{"compound": "K2TaRuO6", "space_group": "#225", "method": "r2SCAN", "remark": "not the ground state", "electronic density of states near the Fermi level (within about 0.2 eV) [states/eV per atom]": 0.177, "spin polarisation in the vicinity of the Fermi level [%]": 51.36, "modulus of rigidity (Hill average) [GPa]": 124.0, "Hill-averaged Young's modulus [GPa]": 307.2, "c11 [GPa]": 422.4, "c12 [GPa]": 82.75}
{"compound": "MgV2O5", "space_group": "#63", "system": "under an applied pressure of 12 GPa", "experiment": "MgV2O5 (Cmcm): a = 3.692 Å (X-ray diffraction, on the paper's own axes)", "method": "r2SCAN", "a [angstrom]": 3.638, "b lattice parameter [angstrom]": 9.550, "c [angstrom]": 10.57, "density [g/cm^3]": 3.730, "average nearest-neighbour interatomic distance [angstrom]": 1.775, "shortest bond length from Mg to its first coordination sphere [angstrom]": 1.949}
{"compound": "HfPt2Se3Te3", "space_group": "#156", "method": "r2SCAN+D3(BJ)", "average volume per atom [A^3/atom]": 24.5}
{"compound": "C8H32B6CrO2", "space_group": "P21/c", "system": "at 3 GPa", "method": "DD-PBE0", "remark": "not the ground state; doubtful: the run may have ended in a false, metastable or unconverged electronic or spin state", "calculated electronic band gap [eV]": 4.91}
{"compound": "ZrTaSiSn", "space_group": "#156", "method": "PET-MAD-S 1.6 (machine-learned potential)", "lowest ω_opt(Γ) (< 0 if imaginary) [cm⁻¹]": 42.59}
{"compound": "ZrVSe4", "space_group": "#10", "method": "rev-vdW-DF2", "electronic density of states near the Fermi level (within about 0.2 eV) [states/eV per atom]": 0.540, "spin polarisation in the vicinity of the Fermi level [%]": 71.07, "highest spin moment of any atom [μB]": 1.170}
{"compound": "NiTeO", "space_group": "#129", "method": "LDA", "electronic density of states near the Fermi level (within about 0.4 eV) [states/eV per atom]": 0.745}
{"compound": "BiIn2GaTe6", "space_group": "#8", "method": "rev-vdW-DF2", "ΔEf [eV/atom]": -0.22}
{"compound": "TiNbCo5Al", "space_group": "#25", "method": "HSE06", "electronic density of states near the Fermi level (within about 0.2 eV) [states/eV per atom]": 0.327}
{"compound": "Zn2Hg2S3Te", "space_group": "#160", "method": "PET-MAD-S 1.6 (machine-learned potential)", "average volume per atom [A^3/atom]": 25.0}
{"compound": "Hf5TeS3", "space_group": "#8", "method": "PET-MAD-S 1.6 (machine-learned potential)", "lowest ω_opt(Γ) (< 0 if imaginary) [cm⁻¹]": 80.99}
{"compound": "Cu2MgCl4", "space_group": "#39", "method": "r2SCAN", "remark": "doubtful: it includes the strain energy of another functional's geometry", "relative energy vs. I-42m ordering [meV/atom]": 19.79}
{"compound": "HfFeAl5", "space_group": "#123", "system": "(110) plane strained biaxially by -1.2%", "method": "PBEsol", "average volume per atom [A^3/atom]": 15.6}
{"compound": "RuZr5N5", "space_group": "#12", "system": "-1.5% strain applied along the [100] axis", "method": "SevenNet-l3i5 (machine-learned potential)", "average volume per atom [A^3/atom]": 13.0}
{"compound": "C4H10Se", "space_group": "P1", "method": "TM", "CBM effective mass [m_0]": 1.01}
{"compound": "ordered Hg0.75Cd0.25S", "space_group": "#38", "method": "B1WC", "calculated minimum direct energy gap [eV]": 0.732}
{"compound": "In5GaN3Sb3", "space_group": "#25", "method": "SevenNet-l3i5 (machine-learned potential)", "lowest ω_opt(Γ) (< 0 if imaginary) [cm⁻¹]": 17.78}
{"compound": "Mg3STe2", "space_group": "#156", "method": "LDA", "calculated minimum direct energy gap [eV]": 1.450}
{"compound": "WAlO4", "space_group": "#12", "system": "(100) plane strained biaxially by +2%", "experiment": "unstrained WAlO4 (C2/m): volume = 9.78 Å³/atom (diffraction)", "method": "PBEsol", "average volume per atom [A^3/atom]": 10.1}
{"compound": "GdSn3", "space_group": "Pm-3m", "method": "PBEsol", "remark": "not the ground state", "net spin moment [Bohr magnetons per atom]": 1.69}
{"compound": "BaInO3", "space_group": "#221", "method": "r2SCAN", "calculated electronic band gap [eV]": 0.00}
{"compound": "Pt6GaSn", "space_group": "#225", "system": "under an applied pressure of 6 GPa", "method": "r2SCAN", "average volume per atom [A^3/atom]": 15.3}
{"compound": "GdAgS2", "space_group": "#166", "method": "MACE-MPA-0 (machine-learned potential)", "ΔEf [eV/atom]": -1.29}
{"compound": "β-SnS", "experiment": "SnS (Pnma): band gap = 1.08 eV (300 K, optical absorption)", "method": "r2SCAN0", "calculated electronic band gap [eV]": 1.46}
{"compound": "Cd5SnS5Se", "space_group": "#8", "method": "LDA", "CBM effective mass [m_0]": 0.35}
{"compound": "MoNi2Ag", "space_group": "#123", "method": "PET-OMat-S (machine-learned potential)", "c44 [GPa]": 84.91, "isotropic Poisson ratio (VRH)": 0.323, "longitudinal sound speed in the polycrystalline material [km s⁻¹]": 4.958, "shear sound speed (polycrystalline) [km s⁻¹]": 2.537, "ΘD (elastic) [K]": 353.9}
{"compound": "Cu3Ag", "space_group": "Pmm2", "method": "HISS", "average volume per atom [A^3/atom]": 13.6}
{"compound": "HfGeN2O", "space_group": "#9", "system": "(001) plane strained biaxially by -1.5%", "method": "TASK", "hole conductivity effective mass (directional harmonic mean) [m_0]": 2.627}
{"compound": "Sr4Ti3O10", "space_group": "I4/mmm", "system": "at 6 GPa", "experiment": "Sr4Ti3O10 (I4/mmm): band gap = 3.39 eV (film, 49.3 nm, in the basal plane, ellipsometry and reflectivity)", "method": "rMS-RPBEl", "calculated electronic band gap [eV]": 2.23}
{"compound": "PtAl5", "space_group": "P-3m1", "system": "on the lattice of NiAl5", "method": "LDA", "electronic density of states near the Fermi level (within about 0.2 eV) [states/eV per atom]": 0.355}
{"compound": "Zn5In2Se8", "space_group": "#119", "method": "r2SCAN0", "calculated minimum direct energy gap [eV]": 2.861}
{"compound": "Mg2Cd3S3Se2", "space_group": "Imm2", "system": "+1% uniaxial strain along [001], other dimensions held", "method": "PBEsol", "CBM effective mass [m_0]": 0.15}